DFT results

The (010) facet of KN$_4$Rb (space group #12) (t$_{film}$ = 8.9 Å) was studied in DFT (LDA), where its computed band gap equals 0.00 eV.
Within HSE06+D3(BJ), GaInS$_3$ (space group #36) is found to have a computed band gap of 2.81 eV. Measurements on GaInS3 (P61) find a band gap of 2.73 eV (imaging spectroscopic ellipsometry).